Sn2GeSi2 (space group C2/m), As substituting for Ge, 1 in 6 by HSE06 (remark: doubtful: it includes the strain energy of another functional's geometry) -> substitution energy E_sub 0.4 eV
LaNiBi(1 1 0) slab (space group F-43m, no. 216), 4.7 Å film by HSEsol -> theoretical energy gap 1.0 eV
MnSbTe (space group P2_1/c, no. 14) by PET-OMat-S (machine-learned potential) -> frequency of the lowest Γ-point optical mode (negative values denote imaginary frequencies) 38.00 cm⁻¹
Cu2CdSiS4 (space group Pmn2_1, no. 31), sulfur-site carbon (CS) (site 2 of 3), 1 in 16 by HSE06 -> theoretical widest DOS gap near the Fermi level E_F 1.665 eV, theoretical energy gap between occupied and unoccupied states 0.401 eV; vs experiment: undoped Cu2CdSiS4 (Pmn21): optical gap = 2.52 eV (at an unstated temperature, by diffuse reflectance spectroscopy)